Computed values

compound; symmetry; theory; remark; result; measured
InCuTiCl6; P312, no. 149; r2SCAN0; -; calculated minimum direct band gap 2.405 eV; -
Si5Ge6C; Pm; r2SCAN; -; volume per atom 19.6 Å³ per atom; -
C12O12Ru4S4; I-43m, no. 217; r2SCAN+rVV10; without LO-TO splitting; maximum zone-center phonon frequency (no LO-TO splitting) 2153 cm-1; -
α-arsenic telluride; C2/m, no. 12; PET-MAD-S 1.6+D3(BJ) (machine-learned potential); -; volume per atom 29.3 Å³ per atom; volume 28.47 Å³/atom (diffraction)